Compound  Symmetry  Method  V/N [Å³ per atom]  expt.
Ca1 Pd3  Pm-3m  r2SCAN  17.1  -
SrCe3Ti4O12  Pm  r²SCAN+U  12.3  -
Co3 Fe2  I4/mmm  r2SCAN  11.3  -
Cd1 F6 Ga1 Tl1  Imma  r2SCAN  15.3  -
Sr5 Zn4  C2/m  r2SCAN  34.3  -
SrYMn2O6  Pmn21  r²SCAN+U  11.2  -
Ag1 Eu1  Pnma  r2SCAN  28.9  volume = 29.95 Å³/atom (diffraction)
In1 Sn3  P-6m2  r2SCAN  26.8  -